First-principles data

GaB2As3 (No. 44), biaxially strained by -0.5% in the (001) plane by PET-OMat-S (machine-learned potential) (remark: without LO-TO splitting) -> top optical phonon 624 cm⁻¹
ZnW6SiTe6 (No. 174) by PET-OMAD-S (machine-learned potential) (remark: without LO-TO splitting) -> top optical phonon 209 cm⁻¹
Si3Sb4 (Fd-3m) by MACE-MPA-0 (machine-learned potential) (remark: without LO-TO splitting) -> top optical phonon 286 cm⁻¹
ordered Mo0.5W0.5S2 (No. 187) by PET-OMat-S+D3(BJ) (machine-learned potential) (remark: without LO-TO splitting) -> top optical phonon 460 cm⁻¹
hcp Fe, uniaxial strain ε = -1.5% along [11-20] by EAM (force field) (remark: without LO-TO splitting) -> top optical phonon 261 cm⁻¹
L10 FeNi (No. 123), biaxially strained by -1% in the (001) plane by DFT (PBEsol) (remark: without LO-TO splitting) -> top optical phonon 300 cm⁻¹
GeSSe, sheet by DFT (PBEsol) (remark: without LO-TO splitting) -> top optical phonon 365 cm⁻¹
B1 ScN by DFT-LDA (remark: without LO-TO splitting) -> top optical phonon 320 cm⁻¹ [lab value: ScN (Fm-3m): highest zone-centre phonon = 340.7 cm⁻¹ (film, spectroscopic ellipsometry)]
GeBiSbSe4 (I-4m2) by PET-OMat-S (machine-learned potential) (remark: without LO-TO splitting) -> top optical phonon 131 cm⁻¹
Ga2S2Te (No. 139) by PET-MAD-S 1.6 (machine-learned potential) (remark: without LO-TO splitting) -> top optical phonon 248 cm⁻¹
NbPO5 (P4/nmm), -3% biaxial strain in the (001) plane, other dimensions held by PET-OMat-S (machine-learned potential) (remark: without LO-TO splitting) -> top optical phonon 1205 cm⁻¹
strontium silver silicide (SrAg2Si2) (No. 139), biaxially strained by +1% in the (001) plane by PET-OMAD-S (machine-learned potential) (remark: without LO-TO splitting) -> top optical phonon 414 cm⁻¹
lead tin titanium oxide (Pb2SnTiO6) (No. 25) by DFT (PBEsol) (remark: without LO-TO splitting) -> top optical phonon 719 cm⁻¹
NaCl-type CdSe, uniaxial strain ε = +1.2% along [111] by DFT (PBE) (remark: without LO-TO splitting) -> top optical phonon 81 cm⁻¹ [lab value: unstrained CdSe (wurtzite, P63mc): zone-centre TO phonon = 164 cm⁻¹ (A1)]
Sn5C3Ge2 (No. 160) by MACE-MPA-0 (machine-learned potential) (remark: without LO-TO splitting) -> top optical phonon 819 cm⁻¹
Zr5SiN8 (No. 82) by PET-MAD-S 1.6 (machine-learned potential) (remark: without LO-TO splitting) -> top optical phonon 792 cm⁻¹